Calculated properties

Crystal; Space group; Case; Theory; Remark; Result; experimental value
Al₃PAsSb; P3m1; -; LAK; -; energy of formation -0.45 eV per atom; -
HfMnB; P6̄2m; -; DFT-PBEsol; -; net moment 0.48 μB per atom; -
LiAgH₃; R3c; -; PET-MAD-S 1.6 (machine-learned potential); -; "elastic constant C44 28.70 GPa; Poisson's ratio (Hill average) 0.290; longitudinal speed of sound in a polycrystal 4.346 km/s; transverse speed of sound in a polycrystal 2.362 km/s; elastic Debye temperature 372.9 K"; -
Mo₃C₂P; R32; (0001) in-plane biaxial strain of +2%; DFT-PBE; -; "lattice constant a 5.384 Å; lattice constant c 8.746 Å; density 7.778 g/cm³; mean distance to the nearest neighbour 2.254 Å; shortest distance from P to its first shell of neighbours 2.356 Å; longest distance from P to its first shell of neighbours 2.356 Å"; -
ScInAlN₃; Imm2; +1.6% [001] uniaxial strain; SevenNet-l3i5+D3(BJ) (machine-learned potential); -; "energy relative to the unstrained cell 2.463 meV/atom; uniaxial stress, positive in tension 4.508 GPa"; -
CuNiO₄; -; sheet, biaxial strain ε∥ = +1%; DFT-PBEsol; -; work function 7.56 eV; -
ScGa2AlO6; Cm; -; MACE-MPA-0+D3(BJ) (machine-learned potential); -; lowest optical phonon at the zone centre (negative if imaginary) 53.70 cm⁻¹; -
Ge₂BiGaTe₅; P3m1; -; DFT (LDA); doubtful: it includes the strain energy of another functional's geometry; energy of formation -0.08 eV per atom; -
Li₃V₃S₅Se; Cm; (001) in-plane biaxial strain of +1.5%; PET-OMAD-S (machine-learned potential); -; volume 14.8 Å³ per atom; -
W₃Re; Immm; +1.6% [010] uniaxial strain; EAM (force field); -; "energy relative to the unstrained cell 4.778 meV/atom; uniaxial stress, positive in tension 6.367 GPa"; -
Ba₂LaRuO₆; R3̄; -; RPBE; not the ground state; largest spin moment on one atom 1.932 μB; Ba2LaRuO6 (P-1): ordered moment 1.96 μB (powder, for Ru, neutron diffraction)
NiCdZnO3; Imm2; -; DFT-PBE; -; computed band gap 0.00 eV; -
MgHg₃Zn₄S₈; Pm; -; PBE0@PBE; -; computed smallest direct gap 2.478 eV; -
CdSnO₂; P4mm; -; rev-vdW-DF2; -; energy of formation -1.12 eV per atom; -
CrPS₄; C2/m; (001) in-plane biaxial strain of -0.75%; DFT (LDA); -; mean electron mass 1.34 electron masses; -
Li4Ag2ZnSi; R3m; -; DFT-PBEsol; -; "density 4.870 g/cm³; mean distance to the nearest neighbour 2.594 Å; lattice constant a 4.330 Å; lattice constant c 21.23 Å; mean distance from the Si site to its 8 nearest neighbours 2.629 Å"; -
Sn₄S₇Se; R3m; (101̄0) in-plane biaxial strain of -0.8%; DFT (LDA); -; "lattice constant c 17.58 Å; density 4.764 g/cm³; mean distance to the nearest neighbour 2.561 Å; shortest distance from S to its first shell of neighbours 2.547 Å; longest distance from S to its first shell of neighbours 2.570 Å; strain normal to the (10-10) plane 0.480 %"; -
MgAl₂CSi; P3m1; at 3 GPa; PW91; -; density of states within about 0.2 eV of the Fermi level 0.179 states/eV per atom; -
wurtzite SiC; -; -; DFT-PBE; -; bulk modulus 213 GPa; SiC (zinc blende (3C, beta), F-43m): bulk modulus 225 GPa (quoted earlier experiment)
Ba2ZrPbO6; Fm-3m; +1% biaxial strain in the (111) plane; HSE06@PBE; -; computed smallest direct gap 3.963 eV; -
La₄PdNiO₈; C2/m; at 1.5 GPa; DFT-HSE06; not the ground state; net moment 0.14 μB per atom; -
SnMgO₂; -; sheet, biaxial strain ε∥ = +1%; DFT-r2SCAN; -; computed smallest direct gap 2.759 eV; -
HfSSe; -; sheet; PW91; -; ionization potential 5.89 eV; -
PbTaTe3; P63/mmc; -; PET-OMat-S (machine-learned potential); -; volume 30.4 Å³ per atom; -
Ti4CrN5; I4/m; -; DFT (LDA); doubtful: it includes the strain energy of another functional's geometry; energy of formation -1.82 eV per atom; -
Pt₄SiGe₃; Pm; -; DFT-PBEsol; -; computed band gap 0.00 eV; -
MgCdS₂; P3m1; +4.5% [112̄0] uniaxial strain; PET-OMat-S (machine-learned potential); -; "energy relative to the unstrained cell 7.520 meV/atom; uniaxial stress, positive in tension 2.157 GPa"; -
NaSnP; P6₃mc; (101̄0) in-plane biaxial strain of +1%; AM05; -; mean electron mass 0.27 electron masses; -
Hg₄Cr₂As₃I₃; Pm; (100) in-plane biaxial strain of +1.5%; PET-OMat-S (machine-learned potential); -; "energy relative to the unstrained cell 1.245 meV/atom; mean in-plane stress, positive in tension 0.390 GPa"; -
Cs₂Pb₂Cl₃I₃; P4̄m2; at 3 GPa; r²SCAN+rVV10; -; volume 38.5 Å³ per atom; -
Mo4S5Se3; P3m1; -; PBE+D3(BJ); -; hole mass (harmonic mean over directions) 0.948 m_e; -
NbMo2ReS8; P-6m2; -1% biaxial strain in the (0001) plane; PBE+D3(BJ); -; strain normal to the (0001) plane 0.331 %; -